[HSE] tetragonal NbPd2 (space group #139): density of states within about 0.2 eV of the Fermi level = 0.389 states/eV per atom, mean Fermi velocity = 5.235 10⁵ m/s
[LDA] tetragonal Ti3WRu2 (space group #123): density of states within about 0.2 eV of the Fermi level = 0.596 states/eV per atom
[GGA-PBEsol] fcc Ir, biaxial ε_∥ = -1.6%, (111) plane: density of states within about 0.2 eV of the Fermi level = 0.878 states/eV per atom, mean Fermi velocity = 8.081 10⁵ m/s, Drude plasma energy (mean over directions) = 10.98 eV, Drude plasma energy (in the basal plane) = 10.96 eV, Drude plasma energy (along c) = 11.02 eV, resistivity times mean free path, ρλ (mean over directions) = 3.626 10⁻¹⁶ Ω m² [experiment: Ir (Fm-3m): product of resistivity and mean free path 3.8 10⁻¹⁶ Ω m² (film, 295 K, by Fuchs' model, Fuchs-Sondheimer fit of resistivity against thickness)]
[MS-PBEl] monoclinic Sc4SiSeS2 (space group #10): density of states within about 0.2 eV of the Fermi level = 0.373 states/eV per atom
[GGA-PBEsol] tetragonal SrYRu2Ge2 (space group #99), with the lattice vectors of SrCaRu2Ge2: density of states within about 0.2 eV of the Fermi level = 0.701 states/eV per atom, Drude plasma energy (mean over directions) = 2.432 eV, Drude plasma energy (in the basal plane) = 2.421 eV, Drude plasma energy (along c) = 2.454 eV, resistivity times mean free path, ρλ (mean over directions) = 21.48 10⁻¹⁶ Ω m², resistivity times mean free path, ρλ (in the basal plane) = 21.51 10⁻¹⁶ Ω m²
[r2SCAN+SOC] HfNbTi2C4 (space group Cmmm): density of states within about 0.2 eV of the Fermi level = 0.227 states/eV per atom
[LDA] cubic Mg3Ca (space group #221): density of states within about 0.2 eV of the Fermi level = 0.636 states/eV per atom, mean Fermi velocity = 7.098 10⁵ m/s
[GGA-PBEsol] tetragonal Nb3Zn2In (space group #123), with the lattice vectors of Hf3Zn2In: density of states within about 0.2 eV of the Fermi level = 0.570 states/eV per atom
[mBEEF] Ta2WMo2 (space group I4mm): density of states within about 0.2 eV of the Fermi level = 0.500 states/eV per atom
[r²SCAN] monoclinic VNb4 (space group #12): density of states within about 0.2 eV of the Fermi level = 1.485 states/eV per atom
[GGA-PBEsol] CoPt2Cu (space group Pmmm): density of states within about 0.2 eV of the Fermi level = 0.888 states/eV per atom, mean Fermi velocity = 3.486 10⁵ m/s, spin polarisation near the Fermi level = -56.48 %, shear modulus (Hill average) = 100.4 GPa, Young's modulus (Hill average) = 264.3 GPa, largest spin moment on one atom = 1.989 μB
[HSE] Hf2ZrVN4 (space group Pmmm): density of states within about 0.2 eV of the Fermi level = 0.191 states/eV per atom, spin polarisation near the Fermi level = -11.67 %, largest spin moment on one atom = 2.101 μB